According to GGA-PBE, rhombohedral lead cadmium selenide (Pb3CdSe4) (R-3m, rhombohedral) has a calculated Eg (direct) of 0.417 eV.
At the GGA-PBEsol level, tetragonal HfSiO4 (I4_1/amd, tetragonal) (3 GPa) shows a calculated Eg (direct) of 5.917 eV.
At the HSE06@PBE level, β-Li3N shows a calculated Eg (direct) of 3.336 eV.
At the PBE0@PBE level, B1 KF ((001)-plane biaxial strain: -1%) shows a calculated Eg (direct) of 9.247 eV. Experimentally, unstrained KF (Fm-3m) has a band gap of 10.8 eV.
According to GW (G0W0@PBE), tetragonal ordered Cd0.5Zn0.5S (P-4m2, tetragonal) has a calculated Eg (direct) of 2.522 eV.
According to GFN1-xTB (tight binding), cubic BAs (F-43m) (+3.6% uniaxial strain along [111], other dimensions held) has a calculated Eg (direct) of 2.608 eV. As measured, unstrained BAs (F-43m) has a smallest direct gap of 4.12 eV (298 K, ellipsometry).
According to LDA, cubic barium indium vanadium oxide (Ba2InVO6) (Fm-3m, cubic) has a calculated Eg (direct) of 1.734 eV.
At the HSE level, CsCl (P63/mmc) shows a calculated Eg (direct) of 5.654 eV. Experimentally, CsCl (CsCl type, Pm-3m) has a band gap of 8.3 eV (mostly low-temperature values).
According to HSE, rock-salt SrSe (Fm-3m, cubic) (-0.75% strain applied along the [001] axis) has a calculated Eg (direct) of 3.659 eV. In the lab, unstrained SrSe (NaCl type, Fm-3m) shows a smallest direct gap of 4.47 eV (single crystal, 2 K, direct gap at X point).
According to HSE06@PBE, tetragonal ZnSrAsF (P4/nmm, tetragonal) has a calculated Eg (direct) of 1.446 eV.
According to GGA-PBEsol, galena (PbS) (Fm-3m, cubic) (4.5 GPa) (remark: doubtful: the gap is so narrow that the bands may be crossed or inverted) has a calculated Eg (direct) of 0.027 eV. Experimentally, PbS (rocksalt, Fm-3m) at ambient pressure has a smallest direct gap of 0.41 eV (300 K).
According to GGA-PBEsol, B1 BaS has a calculated Eg (direct) of 2.100 eV. When BaS (Fm-3m) is measured, the smallest direct gap is 3.94 eV (NaCl structure, 2 K, at X).
According to mBJ, BeTe (F-43m) (+2% uniaxial strain along [111]) has a calculated Eg (direct) of 3.921 eV. As measured, unstrained BeTe (F-43m) has a smallest direct gap of 4.2 eV.
At the GLLB-SC level, hexagonal GaInO3 shows a calculated Eg (direct) of 3.769 eV. In experiments on GaInO3 (β-Ga2O3 type, C2/m), the band gap is 3.3 eV (approximate).
At the PBEsol0 level, tetragonal AlBN2 (P-4m2, tetragonal) shows a calculated Eg (direct) of 4.995 eV.
At the GW (G0W0@PBE) level, hexagonal silver scandium oxide (AgScO2) (P6_3/mmc, hexagonal) shows a calculated Eg (direct) of 4.075 eV.
According to HSEsol, hexagonal lanthanum scandium oxide (LaScO3) (P-6m2, hexagonal) has a calculated Eg (direct) of 3.316 eV. As measured, LaScO3 (Pnma) has a band gap of 6.0 eV (onset of optical conductivity).
According to GW (G0W0@PBE), brucite MgH2O2 (+3.6% [11-20]/[1-100] shear strain) has a calculated Eg (direct) of 7.532 eV.
At the GGA-PBE level, rock-salt CaTe (Fm-3m, cubic) shows a calculated Eg (direct) of 2.628 eV.
According to PBE0@PBE, GaBPSb (P3m1) (+3% biaxial strain in the (0001) plane) has a calculated Eg (direct) of 1.681 eV.
According to PBE0@PBE, rhombohedral MgGeN2 (R3m, rhombohedral) ((0001)-plane biaxial strain: +0.75%) has a calculated Eg (direct) of 1.999 eV. In the lab, MgGeN2 (Pna21) shows a band gap of 4.28 eV (film, optical transmittance).
At the GW (G0W0@PBE) level, InGaN2 (P-4m2) (+2.4% uniaxial strain along [001]) shows a calculated Eg (direct) of 0.828 eV. As measured, In0.5Ga0.5N (alloy, wurtzite, P63mc) has a band gap of 1.75 eV (film, 295 K, optical absorption).
According to GGA-PBEsol, anatase TiO2 (I41/amd) (at 7.5 GPa) has a calculated Eg (direct) of 2.437 eV. Measurements on TiO2 (anatase, I41/amd) at ambient pressure find a smallest direct gap of 3.5 eV.
At the revPBE level, rhombohedral NaNCO (R3m, rhombohedral) shows a calculated Eg (direct) of 4.755 eV.
At the rev-vdW-DF2 level, hexagonal BN (P-6m2, hexagonal) shows a calculated Eg (direct) of 4.404 eV. In the lab, BN (hexagonal (h-BN), P63/mmc) shows a smallest direct gap of 6.45 eV (film, doped, 300 K, photocurrent excitation spectroscopy).
At the GGA-PBE level, TiSiC2 (R3m) shows a calculated Eg (direct) of 1.402 eV.
At the GLLB-SC level, rock-salt SrO (Fm-3m, cubic) shows a calculated Eg (direct) of 6.947 eV. As measured, it has a smallest direct gap of 5.79 eV (NaCl structure, 2 K, at X).
At the GLLB-SC level, antifluorite Na2Te shows a calculated Eg (direct) of 4.549 eV.
At the HSE06@PBE level, zinc-blende InP shows a calculated Eg (direct) of 1.324 eV. When it is measured, the band gap is 1.35 eV (cubic (-43m)).
According to HSE, TiPtSi (F-43m) (on the lattice of HfPtSi) has a calculated Eg (direct) of 2.429 eV.
At the PBE0@PBE level, rock-salt KCl shows a calculated Eg (direct) of 7.322 eV. When KCl (Fm-3m) is measured, the band gap is 8.5 eV (NaCl type).
At the GW (G0W0@PBE) level, Al2AsSb (P-4m2) (+0.75% biaxial strain in the (001) plane) shows a calculated Eg (direct) of 1.304 eV.